First-principles data

Compound  Space group  System  Theory  Remark  Result  measured
Sn2PtSSe5  P3m1  under 4 GPa  HSE06  -  computed E_g (direct) 1.565 eV  -
Al2NP  R3m  under 10 GPa  HSE06  -  computed E_g (direct) 0.322 eV  -
RbCdP  P-6m2  -  rSCAN  -  computed E_g (direct) 0.575 eV  -
In2BNP2  Cm  -2.25% uniaxial strain along [001], other dimensions held  HSE06  -  computed E_g (direct) 0.790 eV; E(ε) − E(0) 5.075 meV per atom; stress along the uniaxial loading direction (positive for tension) -4.309 GPa  -
BeCd3TeS3  R3m  -  GW (G₀W₀@r2SCAN)  -  computed E_g (direct) 2.258 eV  -
ZnCdSn2O6  R3  -  PBEsol  -  computed E_g (direct) 0.948 eV  -
BiAsO4  I41/a  -  PBEsol  -  computed E_g (direct) 3.046 eV  -
Ag2ZnSnS2Se2  Fmm2  -  HSE06  -  computed E_g (direct) 0.916 eV; hole effective mass (harmonic mean over directions) 0.321 m_e  -
VBiO5  C2/c  -  HSE06  -  computed E_g (direct) 2.423 eV  -
ScAlN2  Pmmm  -  HSE06  -  computed E_g (direct) 1.807 eV  -
Ge2As2Te5  P-3m1  -0.75% uniaxial strain parallel to [11-20]  HSE06  -  computed E_g (direct) 0.617 eV  -
CdZnS2  Pmn21  on the lattice of CdZnSe2  optB88-vdW  -  computed E_g (direct) 0.956 eV  -
BaCu2HfS4  I222  -1.2% uniaxial strain along [100]  evGW0@r2SCAN  -  computed E_g (direct) 2.742 eV  -
ZnGa4P4S  R3m  with the lattice vectors of CdGa4P4S  HSE06  -  computed E_g (direct) 2.223 eV  -
ZrPtGe  F-43m  biaxially strained by -4.5% in the (001) plane  DD-r2SCANH  -  computed E_g (direct) 2.050 eV  -
SnPb3S3Se  R3m  -  HISS  -  computed E_g (direct) 0.628 eV  -
Rb2ThBr2I4  C2/m  with the lattice vectors of Cs2ThBr2I4  HSE06  -  computed E_g (direct) 4.181 eV  -
r-BN  R3m  -1.5% biaxial strain in the (0001) plane  DD-RSH-CAM  -  computed E_g (direct) 7.440 eV  BN (hexagonal (h-BN), P63/mmc): smallest direct gap 6.45 eV (film, doped, 300 K, photocurrent excitation spectroscopy)
Sr2Cu2PAs  P-6m2  -  HSE12+SOC  doubtful  computed E_g (direct) 1.303 eV  -
Na2SiSeO6  R3  biaxially strained by +0.75% in the (11-20) plane  PBEsol  -  computed E_g (direct) 2.965 eV  -
Ga4Al2P5Sb  P3m1  on the lattice of Ga4Al2As5Sb  HSE06  -  computed E_g (direct) 0.359 eV  -
Th2NAsO  P3m1  -  r2SCAN+D3(BJ)-ATM  -  computed E_g (direct) 1.379 eV  -
BeAg2SiTe4  I-4  -  revPBE0  -  computed E_g (direct) 2.510 eV  -
VAsO5 (vanadyl arsenate)  P4/nmm  with the lattice vectors of VPO5  HSE06+D3  -  computed E_g (direct) 4.036 eV  -